At the r²SCAN level, the (01-18) surface of AgScGeSe3 (space group R3m, no. 160) shows an E_surf of 0.32 J m⁻².

At the r²SCAN+rVV10 level, Na4SnGeBr2Cl6 (space group Cm, no. 8) shows a G of 10 GPa and a modulus of elasticity in tension of 27 GPa.

According to r²SCANh, HfSn2S4 (space group Pnma, no. 62) has a net spin moment of 0.00 μ_B/atom.

At the r²SCAN level, ZnBeTe2 (space group I-42d, no. 122) (temperature: 300) shows a largest eigenvalue of κ_lat (r2SCAN, phonon BTE, T = 300 K) of 16.31 W/mK, a κ_L (avg., isotopically pure, 300 K, r2SCAN-BTE) of 16.92 W/mK, a Γ_4ph/Γ_total of heat-carrying phonons at room temperature (r2SCAN, BTE) of 9.1 %, a phonon mean free path at 50% cumulative lattice thermal conductivity at room temperature (BTE, r2SCAN) of 184.2 nm, a r2SCAN phonon thermal conductivity in the a direction at room temperature from Boltzmann transport theory of 16.31 W/mK and a b-axis κ_l at room temperature obtained by solving the BTE with the r²SCAN functional of 16.31 W/mK.

At the r²SCAN level, Cs2Al2OSe3 (space group P-1, no. 2) shows a net spin moment of 0.00 μ_B/atom.

At the r²SCAN+rVV10 level, In5As3P2 (space group Imm2, no. 44) shows a net spin moment of 0.00 μ_B/atom.

Experiment gives Y2Si2O7 (C2/m) a linear thermal expansion coefficient of 4 10⁻⁶/K (powder, 293.15 to 1473.15 K, high-temperature X-ray diffraction). At the r²SCAN level, beta-YPS (space group C2/m, no. 12) shows an α_V/3 at room temperature (r2SCAN, full QHA) of 1.7 10⁻⁶/K and an absolute ratio of negative- to positive-Grüneisen mode contributions to thermal expansion at room temperature, calculated with r²SCAN of 46 %.

At the Eliashberg theory (on r²SCAN's linear response, with PBEsol's spin-orbit correction) level, Li6SnGe (space group P4/mmm, no. 123) (spin-orbit: if heavy) shows a T_c (isotropic Migdal–Eliashberg) of 0.8 K, an anisotropic Migdal–Eliashberg critical temperature T_c (r²SCAN, SOC-corrected where applicable) of 0.8 K, an EPC constant λ of 0.47, an ω_log (r2SCAN, with any SOC correction) of 16.1 meV, a γ (r2SCAN, with SOC correction if any) of 8.89 mJ/(mol K²) and a clean-limit λ_L (r2SCAN, SOC-corrected where applicable) of 45 nm.

According to r²SCAN+U, Cs2KNi3O6 (space group P6/mmm, no. 191) has a max. atomic moment of 0.86 μ_B, a magnetisation μ_0M of 0.00 T and a ferromagnetic stabilization energy relative to the lowest competing magnetic order of -4 meV per magnetic atom.

According to Boltzmann transport with scattering in proportion to the density of states (r²SCAN's bands fitted to HSE06's, with spin-orbit coupling), GeAs3 (space group R-3m, no. 166) (temperature: 300, bands: hse06) has a Seebeck coefficient α (no doping, 300 K, 1/τ ∝ DOS) of 30 μV K⁻¹.

At the r²SCAN level, CsB3Se5 (space group P2_1/c, no. 14) (gap: HSE06, wavelength: 589, thickness: 500) shows a calculated Kane energy at the minimum direct band gap of 0.02 eV.

According to r²SCAN, the (331) surface of antifluorite Li2Te (space group Fm-3m) has an E_surf of 0.34 J m⁻².

At the LDA level, the (0 0 1) surface of NaPt2Be2 (space group I4/mmm, no. 139) shows a WF of 2.45 eV.

At the r²SCAN+rVV10 level, Ba2CdTe3 (space group Pnma, no. 62) shows a bulk elastic modulus of 33 GPa.

According to r²SCAN, SrZn2P2 (space group P-3m1, no. 164) (temperature: 300) has a κ_L,c(300 K) from DFT (r2SCAN) + phonon BTE of 6.01 W/mK.

In the lab, CrO2 (rutile, P42/mnm) shows a saturation moment per atom of 0.6667 μB (powder, 10 K, magnetometry). At the r²SCAN+U level, chromium(IV) oxide (space group Pbca, no. 61) shows a net spin moment of 0.67 μ_B/atom.